First-principles data

Calculations on PdNiGeSi in Pmn2$_1$ with DFT (r2SCAN) yield an atomic volume of 14 A^3/atom.
With DFT-PBEsol, we obtain for CaYZn4 in F-43m an atomic volume of 19 A^3/atom.
Calculations on δ-TaNO (-1.5% biaxial strain in the (001) plane) with DFT (r2SCAN) yield an atomic volume of 13 A^3/atom. In experiments on unstrained TaNO (P21/c), the volume is 10.66 Å³/atom (diffraction).
Calculations on TiTaGaC in P$\bar{3}$m1 (+3% biaxial strain in the (0001) plane) with DFT (LDA) yield an atomic volume of 14 A^3/atom.
With hybrid DFT (HSE06), we obtain for RhLiCu$_4$ in F$\bar{4}$3m an atomic volume of 13 A^3/atom.
Calculations on Ti$_3$Se$_2$S$_4$ in C2/m with BEEF-vdW yield an atomic volume of 22 A^3/atom.
Calculations on TlAlSSe in Pm with HSE06+D3(BJ) yield an atomic volume of 25 A^3/atom.
Calculations on TaAsO in P21/c with DFT-PBEsol yield an atomic volume of 15 A^3/atom.
With DFT-PBEsol, we obtain for Ga$_2$Al$_4$N$_5$As in Cm an atomic volume of 12 A^3/atom.
With SevenNet-l3i5 (machine-learned potential), we obtain for Li$_3$AgCl$_4$ in R3m an atomic volume of 23 A^3/atom.
Calculations on BaS$_2$ in Immm with hybrid DFT (HSE06) yield an atomic volume of 30 A^3/atom. Experiment gives BaS2 (C2/c) a volume of 29.04 Å³/atom (diffraction).
With DFT (r2SCAN), we obtain for NbW$_4$Mo in P$\bar{1}$ an atomic volume of 16 A^3/atom.
With DFT (r2SCAN), we obtain for Be3HgTe4 in P-43m (-3% biaxial strain in the (110) plane) an atomic volume of 25 A^3/atom.
Calculations on Sr$_2$HfO$_4$ in Pbam with PET-MAD-S 1.6+D3(BJ) (machine-learned potential) yield an atomic volume of 15 A^3/atom.
With OFR2, we obtain for PdPtSb$_2$ in P$\bar{3}$m1 an atomic volume of 20 A^3/atom.
Calculations on Hf$_3$TiCN$_3$ in P4mm with DFT (r2SCAN) yield an atomic volume of 11 A^3/atom.
With DFT (r2SCAN), we obtain for Sr$_2$SnPbSi in Pm (+1.2% biaxial strain in the (010) plane) an atomic volume of 32 A^3/atom.
Calculations on Ba$_2$LaTaO$_6$ in C2/m with DFT-PBEsol yield an atomic volume of 16 A^3/atom.
Calculations on ordered Ge$_{0.5}$Si$_{2.5}$C in I$\bar{4}$ with DFT (LDA) yield an atomic volume of 14 A^3/atom.
With LAK, we obtain for BeZn$_2$Se$_2$Te in P3m1 an atomic volume of 24 A^3/atom.
With hybrid DFT (HSE06), we obtain for LaFeGe$_3$ in I4mm (-1.5% biaxial strain in the (001) plane) an atomic volume of 18 A^3/atom. In experiments on unstrained LaFeGe3 (I4mm), the volume is 19.01 Å³/atom (295 K, diffraction).
With HISS, we obtain for Co$_3$MoN$_4$ in Pmn2$_1$ (remark: doubtful: it relaxed to a cell whose proportions differ from the given one's by over 8%) an atomic volume of 10 A^3/atom.
Calculations on CsRbLiInH$_6$ in P3m1 (-0.8% biaxial strain in the (0001) plane) with DFT-PBEsol yield an atomic volume of 16 A^3/atom.
With rMS-RPBEl, we obtain for delafossite AgInO2 in R-3m (-2.4% uniaxial strain along [1-100]) an atomic volume of 15 A^3/atom. Experiment gives unstrained AgInO2 (R-3m) a volume of 14.63 Å³/atom (diffraction).
Calculations on Y$_2$Rh$_2$In in Immm with DFT-PBEsol yield an atomic volume of 21 A^3/atom.
Calculations on Cd4Pb2Se5Te in P3m1 (at 0.5 GPa) with DFT (r2SCAN) yield an atomic volume of 33 A^3/atom.
With HSE06+D3(BJ), we obtain for Bi$_2$S$_2$Se in R$\bar{3}$m (-0.8% uniaxial strain along [1-100]) an atomic volume of 26 A^3/atom.
With Tersoff (force field), we obtain for BeO in P42/mnm (+3% uniaxial strain along [100]) an atomic volume of 8 A^3/atom. When unstrained BeO (P42/mnm) is measured, the volume is 6.97 Å³/atom (diffraction).
With AM05, we obtain for TiPtAuAg in I$\bar{4}$m2 an atomic volume of 16 A^3/atom.
Calculations on PdZn$_2$ in Fm$\bar{3}$m with DFT (r2SCAN) yield an atomic volume of 17 A^3/atom.
With hybrid DFT (HSE06), we obtain for LiO$_2$ in P2$_1$/c an atomic volume of 10 A^3/atom. As measured, LiO2 (Fm-3m) has a volume of 8.59 Å³/atom (diffraction).
Calculations on InGa$_4$N$_2$As$_3$ in R3m (at 3 GPa) with hybrid DFT (HSE06) yield an atomic volume of 18 A^3/atom.